First-principles data

- LaCrSb3 (lanthanum chromium triantimonide) in Pbcm: r²SCAN net magnetic moment μ 0.55 Bohr magnetons per atom [observed: net moment = 0.322 μB/atom (roughly, in 5 T along the easy axis, at 2 K, by SQUID magnetometry, on a single crystal)]
- LiMn2Te4 in Fd-3m, spins ferromagnetic: GGA-PBE ΔEf -0.35 eV atom⁻¹
- MoTe2 (molybdenum(IV) telluride) in Pa-3, at 1.5 GPa: rev-vdW-DF2 lattice parameter a 6.689 Å, volumetric mass density 7.793 g/cm3, mean nearest-neighbour distance 2.762 Å, average Te-site bond length (3 nearest neighbors) 2.762 Å [observed: MoTe2 (hexagonal, P63/mmc) at ambient pressure: density = 7.7 g/cm³ (298 K)]
- Ta2GeC in Immm: GGA-PBE volume per atom 15.3 Å³/atom
- BiTl6SbO6 in Cm: HSE06@PBE calculated min. direct gap 2.264 eV
- Ti2V2CN in Pm: MACE-MPA-0 (machine-learned potential) polycrystalline shear modulus in the Voigt-Reuss-Hill approximation 100.1 GPa, Young's modulus E in the Hill approximation 263.1 GPa, Hill-averaged Poisson ratio 0.314, polycrystalline longitudinal sound velocity 8.391 km s⁻¹, isotropic aggregate VS 4.367 km s⁻¹, θD from the mean sound velocity 639.2 K
- Cd3ZnSe2Te2 in P3m1: r²SCAN (remark: without LO-TO splitting) ω_max(Γ) 216 cm⁻¹
- ZnSiAs2 (zinc silicon diarsenide) in R3m: revPBE (remark: doubtful: it includes the strain energy of another functional's geometry) ΔEf -0.10 eV atom⁻¹ [observed: ZnSiAs2 (I-42d): formation enthalpy = -92.9 kJ/mol, or -0.241 eV/atom]